Calculated properties

compound; space group; case; experiment; method; remark; result
orthorhombic AgCNS; No. 58; tellurium substituting for sulfur, sublattice concentration 1/8; AgCNS (C2/c): band gap 3.4 eV (powder, nanostructure, diffuse reflectance); LDA; -; "calculated largest E_g near the Fermi energy 1.923 eV; calculated E_LUMO − E_HOMO 1.923 eV"
Mg2SiO4; No. 36; bismuth substituting for magnesium (4-fold site), sublattice concentration 1/20; undoped Mg2SiO4 (forsterite, Pnma): band gap 8.4 eV (single crystal); HISS; -; "calculated largest E_g near the Fermi energy 3.099 eV; calculated E_LUMO − E_HOMO 2.445 eV; net μ_spin per cell 1 μ_B; largest single-site spin moment (m_max) 0.104 μ_B"
RbH4VO2F4; C2/c; neutral H vacancy (site 1 of 2), 24-atom cell; -; PBEsol; -; "calculated largest E_g near the Fermi energy 3.344 eV; calculated E_LUMO − E_HOMO 0.076 eV"
Rb2TaSCl5; I4mm; neutral Rb vacancy, 36-atom cell; -; HSE06; -; "calculated largest E_g near the Fermi energy 3.268 eV; calculated E_LUMO − E_HOMO 0.000 eV"
GaAl3P2As2; No. 160; neutral gallium vacancy defect, calculated in a cell of 32 atoms; -; SOGGA; doubtful: the moment doesn't fit the electron count, so bands are partly filled on this k-mesh; "calculated largest E_g near the Fermi energy 0.984 eV; calculated E_LUMO − E_HOMO 0.000 eV"
Cs2Hg3I8; No. 1; selenium substituting for iodine (site 4 of 5), sublattice concentration 1/16; -; DD-r2SCANH; doubtful; "calculated largest E_g near the Fermi energy 1.747 eV; calculated E_LUMO − E_HOMO 1.747 eV"
WO3; No. 113; indium substituting for tungsten, sublattice concentration 1/8; undoped WO3 (phase not stated): band gap 2.8 eV (orthorhombic); HSE06; -; "calculated largest E_g near the Fermi energy 0.835 eV; net μ_spin per cell 3 μ_B; largest single-site spin moment (m_max) 0.846 μ_B"
fergusonite LaNbO4; C2/c; As substituting for Nb, 1 in 4; LaNbO4 (C2/c): optical gap 4.35 eV (from a fit that allows for excitons, at an unstated temperature, by diffuse reflectance, on a powder); AM05; -; "calculated largest E_g near the Fermi energy 4.222 eV; calculated E_LUMO − E_HOMO 4.222 eV"
Pb5SnS2Te4; Pm; neutral Pb-on-Te antisite (site 3 of 4), 24-atom cell; -; HSE06; doubtful: the moment doesn't fit the electron count, so bands are partly filled on this k-mesh; "calculated largest E_g near the Fermi energy 0.224 eV; calculated E_LUMO − E_HOMO 0.000 eV; net μ_spin per cell 1.264 μ_B; largest single-site spin moment (m_max) 0.376 μ_B"
Sc4N2Te3; Pnma; Cl substituting for Te (4-fold site), 1 in 12; -; WC; -; "calculated largest E_g near the Fermi energy 0.926 eV; calculated E_LUMO − E_HOMO 0.000 eV"
Cu2GaAlTe4; I-4; -; Cu2GaAlTe4 (alloy, I-42d): band gap 1.45 eV (nanostructure); r2SCAN; -; "calculated largest E_g near the Fermi energy 0.964 eV; calculated E_LUMO − E_HOMO 0.964 eV"
CdHgTe2; Pm; In substituting for Hg (site 1 of 3), 1 in 6; -; HSE06; -; "calculated largest E_g near the Fermi energy 0.409 eV; calculated E_LUMO − E_HOMO 0.000 eV"
α-PbO2-type MgF2; -; bismuth substituting for magnesium, sublattice concentration 1/8; undoped MgF2 (P42/mnm): optical gap 11.8 eV (single crystal); AM05; -; "calculated largest E_g near the Fermi energy 4.599 eV; calculated E_LUMO − E_HOMO 0.799 eV"
Pb3Sn2Se4Te; Cm; In substituting for Pb (site 1 of 3), 1 in 9; -; r2SCAN; doubtful: the cells may differ in a second way, such as a distortion that only some of them made, so their differences needn't come from the stated change; calculated largest E_g near the Fermi energy 0.308 eV
RbK3Au2Sb2; No. 6; -; -; HSE06; -; "calculated largest E_g near the Fermi energy 1.473 eV; calculated E_LUMO − E_HOMO 1.473 eV"
Ba4PI5; P-1; -; -; r2SCAN+D3(BJ); -; "calculated largest E_g near the Fermi energy 2.009 eV; calculated E_LUMO − E_HOMO 2.009 eV"
GaAl6P7; No. 146; indium substituting for aluminum (site 2 of 2), sublattice concentration 1/12; -; DD-PBE0; -; "calculated largest E_g near the Fermi energy 2.229 eV; calculated E_LUMO − E_HOMO 2.229 eV"
Y2ScIn3Se6; No. 12; cadmium substituting for indium (site 2 of 2), sublattice concentration 1/12; -; MS1; doubtful: the moment doesn't fit the electron count, so bands are partly filled on this k-mesh; "calculated largest E_g near the Fermi energy 0.518 eV; calculated E_LUMO − E_HOMO 0.000 eV"
Pb3Sn3S2Se4; P-3m1; Sb substituting for Sn (site 1 of 2), 1 in 12; -; HSE06; -; "calculated largest E_g near the Fermi energy 0.331 eV; calculated E_LUMO − E_HOMO 0.000 eV"
SrAlNbO5; C2/c; -; -; DD-RSH-CAM; -; "calculated largest E_g near the Fermi energy 6.244 eV; calculated E_LUMO − E_HOMO 6.244 eV"
α-Si3N4; No. 159; magnesium substituting for silicon (site 1 of 2), sublattice concentration 1/12; undoped Si3N4 (P31c): optical gap 5.6 eV (powder, diffuse reflectance edge); r2SCAN+D3(BJ); -; "calculated largest E_g near the Fermi energy 4.698 eV; calculated E_LUMO − E_HOMO 0.134 eV"
ordered Cd0.8Zn0.2Te; No. 8; sulfur substituting for tellurium (site 3 of 5), sublattice concentration 1/15; Cd0.8Zn0.2Te (alloy, F-43m): optical gap 1.57 eV (300 K, transmission cut-on energy, optical transmission); TPSSh; -; "calculated largest E_g near the Fermi energy 1.546 eV; calculated E_LUMO − E_HOMO 1.546 eV"
CaY2ZrO6; No. 146; lutetium substituting for yttrium (site 2 of 2), sublattice concentration 1/8; -; HSE06; -; "calculated largest E_g near the Fermi energy 6.227 eV; calculated E_LUMO − E_HOMO 6.227 eV"
SnSb2Te4; No. 166; platinum substituting for tin, sublattice concentration 1/4; -; HSE06; doubtful: a hybrid seldom loses a moment, so this one has probably kept a false state from its start; "calculated largest E_g near the Fermi energy 0.215 eV; calculated E_LUMO − E_HOMO 0.000 eV; net μ_spin per cell 0.001 μ_B; largest single-site spin moment (m_max) 0.000 μ_B"